Formula & Space group & Case & Method & Remark & Result & measured \\
\hline
Mg5Bi intermetallic & R32, No. 155 & - & HSE06 & - & calculated Eg 0.00 eV & - \\
Au4In2Sb (gold indium antimonide) & R-3m, No. 166 & (11-20) surface plane, 3.6 Å thick film & HSE12 & - & density of states within about 0.2 eV of the Fermi energy 0.405 states/eV per atom & - \\
Ga4Al2P3As3 & Pm, No. 6 & Sn substituting for Al (Sn_{Al}) (next to 2 As and 2 P), 1/4 substitution & LDA & doubtful: it includes the strain energy of another functional's geometry & substitutional energy 1.83 eV & - \\
Ta2WVS8 & Pmm2 & - & r²SCAN+D3(BJ) & doubtful & spin polarization near EF -22.49 % & - \\
Cs2PtF6 (cesium platinum fluoride) & Fm-3m, No. 225 & (110) surface plane, 6.3 Å thick film & PBE0@PBE & - & E_vac − E_CBM 2.75 eV & - \\
Sc2GaSn3 intermetallic & I41/amd, No. 141 & (001) surface plane, 7.5 Å thick film & HISS & - & workfunction 4.36 eV & - \\
MoO2 (molybdenum oxide) & Fm-3m, No. 225 & (111) surface plane, 8.5 Å thick film & LDA & - & workfunction 4.92 eV & MoO2 (monoclinic distorted rutile, P21/c): work function 5.15 eV (VLEED) \\
Sn4S7Te & Pm & neutral Sn vacancy (site 4 of 4), 24-atom cell & r²SCAN+SOC & - & density of states within about 0.4 eV of the Fermi energy 0.049 states/eV per atom & - \\